Computed values

Zr₆PdSe₂ [P-62m] was studied in DFT-LDA (remark: doubtful: it includes the strain energy of another functional's geometry), where its enthalpy of formation equals -0.80 eV atom⁻¹. Within SCAN, ordered Cs₀.₇₅Rb₀.₂₅F [Im-3m] is found to have an enthalpy of formation of -2.81 eV atom⁻¹. Pt₅Cd [Cmmm] was studied in SevenNet-l3i5 (machine-learned potential), where its enthalpy of formation equals -0.11 eV atom⁻¹. Ni₃Si [Fm-3m] was studied in RPA@PBEsol (remark: doubtful: it includes the strain energy of another functional's geometry), where its enthalpy of formation equals -0.31 eV atom⁻¹. When Ni3Si (β', cubic, Pm-3m) is measured, the formation enthalpy is -35.5 kcal/mol. Ti₂Zn₃Rh₃ [R-3m] was studied in RPA@r2SCAN, where its enthalpy of formation equals -0.42 eV atom⁻¹. YCd₄ [Pmma] was studied in PET-OMat-S (machine-learned potential), where its enthalpy of formation equals -0.21 eV atom⁻¹. MnNiTe₂O₈ [P-3m1] was studied in r2SCAN meta-GGA, where its enthalpy of formation equals -1.03 eV atom⁻¹. Within MACE-MPA-0 (machine-learned potential), Hf2BiSb3 [Fmm2] is found to have an enthalpy of formation of -0.35 eV atom⁻¹. In₂SnSe₃ [P2₁/m] was studied in rev-vdW-DF2, where its enthalpy of formation equals -0.45 eV atom⁻¹. Within r2SCAN meta-GGA, MoNb₂AlC₃ [R3m] is found to have an enthalpy of formation of -0.28 eV atom⁻¹. Within DFT (PBEsol), Cs₂InI₅ [P4/mmm] is found to have an enthalpy of formation of -1.23 eV atom⁻¹. Within r2SCAN-L, Cd₃S₂Te [Immm] is found to have an enthalpy of formation of -0.56 eV atom⁻¹. PtIn2 [I4/mcm] was studied in DFT (PBEsol), where its enthalpy of formation equals -0.41 eV atom⁻¹. Within RPA@r2SCAN, SnTe2 [P63mc] is found to have an enthalpy of formation of -0.13 eV atom⁻¹. ZrGeSeTe3 [Cmc21] was studied in MS1 (remark: doubtful: it includes the strain energy of another functional's geometry), where its enthalpy of formation equals -0.63 eV atom⁻¹. Within DFT (PBEsol), Au₂AgCu₂In [P-6m2] is found to have an enthalpy of formation of -0.02 eV atom⁻¹. Within LAK, Nb3Co2PtSi3 [P3m1] (remark: doubtful: it includes the strain energy of another functional's geometry) is found to have an enthalpy of formation of -0.25 eV atom⁻¹. AgAlTiSe₄ [I-4] was studied in r2SCAN meta-GGA, where its enthalpy of formation equals -0.87 eV atom⁻¹. MgTl2SiTeSe3 [Cm] was studied in r2SCAN meta-GGA, where its enthalpy of formation equals -0.71 eV atom⁻¹. La₂Rh₄IrAs₃ [P-4m2] was studied in DFT-LDA (remark: doubtful: it includes the strain energy of another functional's geometry), where its enthalpy of formation equals -0.78 eV atom⁻¹. Within PET-MAD-S 1.6 (machine-learned potential), TiSe₂ [R-3m] (remark: doubtful: it includes the strain energy of another functional's geometry) is found to have an enthalpy of formation of -1.31 eV atom⁻¹. Within PET-OMat-S (machine-learned potential), Zn₆S₃SeTe₂ [Cm] is found to have an enthalpy of formation of -0.63 eV atom⁻¹. Within DFT (PBEsol), CoGa₃ [P4₂/mnm] is found to have an enthalpy of formation of -0.30 eV atom⁻¹. When CoGa3 (P42/mnm) is measured, the formation enthalpy is -118 kJ/mol, or -0.305 eV per atom (give or take 0.023, by high-temperature direct synthesis calorimetry). TaNi₄ [R-3m] was studied in PET-OMat-S (machine-learned potential), where its enthalpy of formation equals 0.14 eV atom⁻¹.